First-principles data

L12 Pt3Fe (space group Pm-3m); PBEsol (remark: not the ground state); volume: 14 A^3/atom; vs lab value: volume = 14.42 Å³/atom (diffraction)
rhombohedral B$_{6}$P (boron subphosphide) (space group #166), +1% (10$\bar{1}$0) biaxial strain; CHGNet 0.3.0 (machine-learned potential); volume: 9 A^3/atom
monoclinic BaCr$_{2}$B$_{2}$O$_{7}$ (space group #5); PBE+U; heat of formation: -2.6 eV/atom
Bi$_{5}$SbSeTe$_{8}$, two-dimensional (2D) nanosheet, biaxial strain ε$_{∥}$ = -1%; PET-MAD-S 1.6 (machine-learned potential); elastic strain energy: 1.285 meV atom⁻¹; average in-plane stress σ$_{2D}$ (+ tensile, − compressive): -0.633 N/m
hexagonal LaIr$_{5}$ (space group #191); PW91; theoretical band gap E$_{g}$: 0.0 eV; vs lab value: band gap = 0 eV (D2d, a metal, no gap)
monoclinic Tl$_{2}$Ga$_{2}$SbBi$_{3}$ (space group #6); revTPSS; electronic density of states near the Fermi level (within about 0.2 eV): 0.480 states/eV per atom
orthorhombic TiMo (space group #65), +0.5% [010] uniaxial strain; PBE (remark: without LO-TO splitting); top zone-centre optical mode: 229 1/cm
rhombohedral Y$_{2}$Pt$_{2}$PSb (space group #160); MACE-MPA-0 (machine-learned potential); lowest zone-centre optic mode frequency (negative when imaginary): 35.20 1/cm
trigonal TaNbCN (space group #156), -0.5% [1$\bar{1}$00] uniaxial strain; PBE; average transverse strain: 0.112 %
tetragonal SmRuSi (space group #129); PBE; electronic density of states near the Fermi level (within about 0.2 eV): 2.663 states/eV per atom; spin polarization P close to the Fermi level: 86.77 %; maximum local spin moment: 5.498 Bohr magnetons
face-centered cubic silver; vdW-DF; electronic density of states near the Fermi level (within about 0.2 eV): 0.279 states/eV per atom; average electron speed at the Fermi level: 14.12 10⁵ m/s; polarization-averaged intraband plasma energy: 8.914 eV; product of resistivity and electron mean free path, averaged over directions: 9.016 10⁻¹⁶ Ω m²; vs lab value: plasma energy = 9 eV (approximate, Drude plasma energy)
monoclinic Hf$_{2}$Ti$_{3}$NbN$_{6}$ (space group #12), +1% (001) biaxial strain; PET-MAD-S 1.6 (machine-learned potential); elastic strain energy: 3.360 meV atom⁻¹; average in-plane stress (tensile positive): 5.001 GPa
WReS4, sheet, +2% uniaxial strain along a shortest lattice vector, other dimensions held; LDA; electronic density of states near the Fermi level (within about 0.2 eV): 0.533 states/eV per atom; elastic strain energy: 3.322 meV atom⁻¹; σ$_{2D}$ (uniaxial, tensile positive): 1.831 N/m
trigonal Ga$_{4}$Te$_{3}$S (space group #156); PET-OMat-S+D3(BJ) (machine-learned potential); elastic constant C$_{44}$: 8.97 GPa; Poisson's ratio (Hill): 0.233
Cd (space group Fm-3m); r2SCAN; electronic density of states near the Fermi level (within about 0.2 eV): 0.351 states/eV per atom; elastic constant C$_{11}$: 79.19 GPa; elastic constant C$_{12}$: 41.04 GPa; elastic constant C$_{44}$: -4.52 GPa
tetragonal Sn$_{3}$Si$_{7}$ (space group #119), +0.75% [001] uniaxial strain; PET-OMAD-S (machine-learned potential); elastic strain energy: 0.220 meV atom⁻¹; uniaxial tensile stress (negative in compression): 0.434 GPa
cubic Be$_{4}$Se$_{3}$S (space group #215), -1% (111) biaxial strain; LDA; theoretical lowest direct band-gap energy E$_{dir}$: 2.516 eV
hexagonal WTaP2I2 (space group P-6m2); rev-vdW-DF2; mass density: 8.848 g/cm^3; avg. NN distance r$_{NN}$: 2.667 Å; lattice parameter a: 3.428 Å; c lattice constant: 12.55 Å; average of the 6 shortest interatomic distances from the Ta site: 2.509 Å
FeNi2TeO6 (space group R3); PET-OMat-S (machine-learned potential) (remark: not the ground state); Voigt–Reuss–Hill shear modulus: 72.42 GPa; polycrystalline Young's modulus (Hill): 187.3 GPa; elastic constant C$_{11}$: 261.1 GPa; elastic constant C$_{12}$: 122.2 GPa; elastic constant C$_{13}$: 92.01 GPa; elastic constant C$_{33}$: 232.5 GPa
cubic BaSrHfSnO$_{6}$ (space group #216); SCAN; theoretical band gap E$_{g}$: 4.8 eV
In2Al8P5Sb5 (space group Cm), +3% uniaxial strain along [010]; PBE+D3; theoretical band gap E$_{g}$: 0.7 eV
orthorhombic ZrTi$_{2}$MoSi$_{8}$ (space group #21), -1.2% [001] uniaxial strain; SevenNet-0 (machine-learned potential); volume: 15 A^3/atom
tetragonal Hf$_{2}$CN (space group #123); SevenNet-l3i5 (machine-learned potential); volume: 12 A^3/atom
FePdNiPt (space group P4/mmm), -2.4% biaxial strain in the (001) plane; MACE-MPA-0 (machine-learned potential); elastic strain energy: 13.57 meV atom⁻¹; average in-plane stress (tensile positive): -6.875 GPa